{"formula": "YGa2", "sg": "#191", "case": "+3.6% biaxial strain parallel to (0001)", "xc": "DFT-PBEsol", "remark": "without LO-TO splitting", "highest-frequency Γ mode without LO–TO splitting [1/cm]": 240}
{"formula": "La2O2Se", "sg": "#164", "case": "uniaxially strained by +0.75% along [0001]", "xc": "DFT-PBEsol", "remark": "without LO-TO splitting", "highest-frequency Γ mode without LO–TO splitting [1/cm]": 381}
{"formula": "cubic BAs", "case": "+2.4% biaxial strain parallel to (111)", "experimental value": "unstrained BAs (zinc blende, F-43m): highest zone-centre phonon = 697.7 cm⁻¹ (single crystal, Raman spectroscopy)", "xc": "DFT-PBEsol", "remark": "without LO-TO splitting", "highest-frequency Γ mode without LO–TO splitting [1/cm]": 685}
{"formula": "antiperovskite Sc3InB", "sg": "Pm-3m", "xc": "DFT-PBEsol", "remark": "without LO-TO splitting", "highest-frequency Γ mode without LO–TO splitting [1/cm]": 458}